Calculated properties

Compound, Symmetry, System, Theory, Remark, Result, experiment
Ba2NbMoO6, Fm-3m, at 5 GPa, PBEsol, not the ground state, a-axis length 8.021 angstrom; mass density 7.202 g/cm3; mean distance to the closest neighbouring atom 2.168 angstrom; shortest Ba nearest-neighbour distance 2.836 angstrom; d_max from Ba to its first coordination shell 2.836 angstrom; volume change -2.450 %, -
Mn3Pb, "P4mm, #99", -, r²SCAN, -, a-axis length 4.130 angstrom; c-axis length 4.199 angstrom; mass density 8.623 g/cm3; mean distance to the closest neighbouring atom 2.921 angstrom, -
ordered GdNi4Si0.5Ge0.5, "Immm, #71", -, PBEsol, -, a-axis length 5.001 angstrom; cell length b 7.874 angstrom; c-axis length 8.184 angstrom; mass density 9.117 g/cm3; mean distance to the closest neighbouring atom 2.431 angstrom, -
N2SrZr, "I-42d, #122", at 3 GPa, HSE06, -, a-axis length 5.811 angstrom; c-axis length 8.106 angstrom; mass density 5.020 g/cm3; mean distance to the closest neighbouring atom 2.187 angstrom; shortest Sr nearest-neighbour distance 2.559 angstrom; d_max from Sr to its first coordination shell 2.559 angstrom, -
Mo3Ru3Ga2, R3m, +3% biaxial strain in the (0001) plane, r²SCAN, -, a-axis length 4.467 angstrom; c-axis length 20.73 angstrom; mass density 10.16 g/cm3; mean distance to the closest neighbouring atom 2.558 angstrom; shortest Mo nearest-neighbour distance 2.509 angstrom; d_max from Mo to its first coordination shell 2.736 angstrom, -
GaRhSc, "Pnma, #62", -, PBEsol, -, a-axis length 6.568 angstrom; cell length b 4.300 angstrom; c-axis length 7.055 angstrom; mass density 7.253 g/cm3; mean distance to the closest neighbouring atom 2.578 angstrom, -
A-type lanthanum oxide, -, -, PBEsol, -, a-axis length 3.905 angstrom; c-axis length 6.036 angstrom; mass density 6.789 g/cm3; mean distance to the closest neighbouring atom 2.418 angstrom; shortest La nearest-neighbour distance 2.348 angstrom; d_max from La to its first coordination shell 2.697 angstrom, "a = 3.94, c = 6.14 Å (D5_2 type), density = 6500 kg/m³"
PbS2Sn, "Amm2, #38", +1% biaxial strain parallel to (001), r2SCAN+rVV10, -, a-axis length 4.187 angstrom; cell length b 4.142 angstrom; c-axis length 11.59 angstrom; mass density 6.443 g/cm3; mean distance to the closest neighbouring atom 2.627 angstrom; shortest Sn nearest-neighbour distance 2.520 angstrom, "unstrained PbS2Sn (teallite, Pnma): density = 6.4 g/cm³"
Cu2GaAlSe4, Aem2, +2.4% biaxial strain in the (001) plane, r²SCAN, -, a-axis length 8.109 angstrom; cell length b 8.125 angstrom; c-axis length 10.79 angstrom; mass density 5.041 g/cm3; mean distance to the closest neighbouring atom 2.397 angstrom; shortest Ga nearest-neighbour distance 2.408 angstrom, -
Co2GePtSi, "Amm2, #38", at 4 GPa, PBEsol, -, a-axis length 5.080 angstrom; cell length b 3.425 angstrom; c-axis length 7.780 angstrom; mass density 10.15 g/cm3; mean distance to the closest neighbouring atom 2.351 angstrom; shortest Co nearest-neighbour distance 2.294 angstrom, -
S2Sc2Se, "Immm, #71", -, HSE06, -, a-axis length 3.758 angstrom; cell length b 5.109 angstrom; c-axis length 11.89 angstrom; mass density 3.390 g/cm3; mean distance to the closest neighbouring atom 2.586 angstrom; shortest Se nearest-neighbour distance 2.698 angstrom, -
ordered Hf0.5Ti2.5C2, "P3m1, #156", at 8 GPa, r²SCAN, -, a-axis length 3.057 angstrom; c-axis length 15.02 angstrom; mass density 6.365 g/cm3; mean distance to the closest neighbouring atom 2.095 angstrom; shortest Ti nearest-neighbour distance 2.049 angstrom; d_max from Ti to its first coordination shell 2.189 angstrom, -
KLaO6Sn2, "I-42m, #121", +2% biaxial strain parallel to (001), r²SCAN, -, a-axis length 5.785 angstrom; c-axis length 8.150 angstrom; mass density 6.227 g/cm3; mean distance to the closest neighbouring atom 2.174 angstrom; shortest O nearest-neighbour distance 2.038 angstrom; d_max from O to its first coordination shell 2.095 angstrom, -
Hf2NiSi2, C2/m, -2.4% biaxial strain in the (001) plane, r²SCAN, -, a-axis length 9.433 angstrom; cell length b 3.762 angstrom; c-axis length 9.483 angstrom; mass density 10.43 g/cm3; mean distance to the closest neighbouring atom 2.423 angstrom; shortest Ni nearest-neighbour distance 2.226 angstrom, -
C6H6N2O2, Pna21, at 4 GPa, HSE06+D3, -, a-axis length 13.56 angstrom; cell length b 11.10 angstrom; c-axis length 3.331 angstrom; mass density 1.830 g/cm3; mean distance to the closest neighbouring atom 1.134 angstrom; shortest N nearest-neighbour distance 1.015 angstrom, "C6H6N2O2 (Pna21): a = 13.467, b = 11.722, c = 3.737 Å (100 K, diffraction, on the paper's own axes)"
In5Ru6Sn, "Cmmm, #65", -1% biaxial strain parallel to (001), r²SCAN, -, a-axis length 4.488 angstrom; cell length b 13.47 angstrom; c-axis length 6.479 angstrom; mass density 11.02 g/cm3; mean distance to the closest neighbouring atom 2.747 angstrom; shortest Sn nearest-neighbour distance 2.735 angstrom, -